Calculated properties

We ran WC on Al4P3As [R3m] (-0.5% uniaxial strain along [11-20]) and found that its theoretical band gap is 1.09 eV.

When WMoS2Se2 [P3m1] (+0.5% biaxial strain in the (0001) plane) is calculated with GFN1-xTB (tight binding), the theoretical band gap is 0.98 eV. Experiment gives WMoS2Se2 (alloy, P63/mmc) an optical gap of 1.74 eV (nanostructure, UV-Vis absorbance).

We ran rev-vdW-DF2 on HfN [Fm-3m] (using the TiN cell parameters) and found that its density of states within about 0.2 eV of the Fermi level is 0.248 states/eV per atom and its mean Fermi velocity is 12.63 10⁵ m/s.

When TaMnRhAl [F-43m] is calculated with PET-OMat-S (machine-learned potential) (remark: without LO-TO splitting), the highest zone-center phonon frequency is 303 cm⁻¹.

When Pb<sub>3</sub>SnSeTe<sub>3</sub> [P4/mmm] is calculated with DFT-PBEsol, the volume is 31.4 Å³ per atom.

When GaB<sub>2</sub>As<sub>3</sub> [Imm2] is calculated with PET-OMat-S (machine-learned potential) (remark: without LO-TO splitting), the highest zone-center phonon frequency is 620 cm⁻¹.

When HfWO<sub>5</sub> [Pm] (under +3.6% shear between [010] and [001]) is calculated with AM05, the mean electron effective mass is 0.67 electron masses.

When ScH<sub>2</sub>F [P4/mmm] is calculated with PET-MAD-S 1.6 (machine-learned potential) (remark: without LO-TO splitting), the highest zone-center phonon frequency is 1396 cm⁻¹.

We ran DFT-PBEsol on TaMoGeSi3 [Amm2] (-1.5% biaxial strain in the (001) plane) and found that its volume is 13.9 Å³ per atom.

When ordered Mg<sub>0.5</sub>Zn<sub>0.5</sub>GeO<sub>3</sub> [R3] (using the MgZnSn<sub>2</sub>O<sub>6</sub> cell parameters) is calculated with DFT-PBEsol, the bulk modulus is 26 GPa.

We ran PET-MAD-S 1.6 (machine-learned potential) on ordered Al<sub>0.75</sub>In<sub>0.25</sub>As [P-43m] (remark: without LO-TO splitting) and found that its highest zone-center phonon frequency is 361 cm⁻¹.

When BeCdNCl [P3m1] (at 5 GPa) is calculated with DFT-PBEsol, the change in volume is -8.164 %.

We ran HSE06@PBE on ordered Sn<sub>0.5</sub>Ge<sub>0.5</sub>Sb<sub>2</sub>Se<sub>4</sub> [P1] (remark: doubtful: the step to a band edge, which was taken from another method's bands, may not hold here) and found that its theoretical smallest direct gap is 0.503 eV.

We ran DFT-r2SCAN on a nanosheet of WSeTe (biaxial in-plane strain ε = +1.2%) and found that its mean distance to the nearest neighbour is 2.616 Å, its height between the outermost atoms is 3.431 Å, its shortest distance from Se to its first shell of neighbours is 2.564 Å and its longest distance from Se to its first shell of neighbours is 2.564 Å.

When MnFeNi<sub>2</sub> [C2/m] (uniaxial strain ε = +1% along [100]) is calculated with AM05 (remark: not the ground state), the theoretical band gap is 0.00 eV.

We ran DFT-PBE on ordered Sn<sub>0.375</sub>Si<sub>0.125</sub>Ge<sub>0.5</sub> [P3m1] ((0001) plane strained biaxially by +1.5%, remaining dimensions unchanged) and found that its density of states within about 0.2 eV of the Fermi level is 0.083 states/eV per atom, its energy relative to the unstrained cell is 4.538 meV/atom and its mean in-plane stress, positive in tension is 1.789 GPa.

When a sheet of SnZnS2 is calculated with HSE06@PBE, the theoretical smallest direct gap is 2.868 eV.

When WO<sub>3</sub> [Pm-3m] (biaxial ε<sub>∥</sub> = -1%, (110) plane) is calculated with DFT-PBE (remark: without LO-TO splitting), the highest zone-center phonon frequency is 602 cm⁻¹.

We ran PET-MAD-S 1.6 (machine-learned potential) on CsPbI<sub>2</sub>Br [P4/mmm] (at p = 2 GPa) and found that its volume is 43.6 Å³ per atom. When CsPbI2Br (P21/m) at ambient pressure is measured, the volume is 48.16 Å³/atom (295 K, diffraction).

When TiNi [P-6m2] is calculated with SevenNet-l3i5 (machine-learned potential) (remark: doubtful: it relaxed to a cell whose proportions differ from the given one's by over 8%), the volume is 14.2 Å³ per atom. As measured, TiNi (P21/m) has a volume of 13.68 Å³/atom (diffraction).

We ran DFT-r2SCAN on GaAlO<sub>3</sub> [R32] (remark: doubtful) and found that its hole mass (harmonic mean over directions) is 1.536 m_e.

When Cu3Au-type Pt<sub>3</sub>Zn is calculated with DFT-PBE, the volume is 15.2 Å³ per atom. Experimentally, Pt3Zn (Pm-3m) has a volume of 14.75 Å³/atom (diffraction).

When LiMnRhO<sub>4</sub> [Imma] (uniaxial strain ε = +1% along [100]) is calculated with DFT-PBEsol, the longest distance from Mn to its first shell of neighbours is 1.927 Å and the mean transverse strain is -0.296 %.

We ran DFT-PBEsol on Al<sub>5</sub>B<sub>2</sub>P<sub>7</sub> [Imm2] (biaxial ε<sub>∥</sub> = +1.5%, (001) plane) and found that its lattice constant a is 3.686 Å, its lattice constant b is 26.11 Å, its lattice constant c is 5.210 Å, its density is 2.473 g/cm³, its mean distance to the nearest neighbour is 2.189 Å and its shortest distance from B to its first shell of neighbours is 2.001 Å.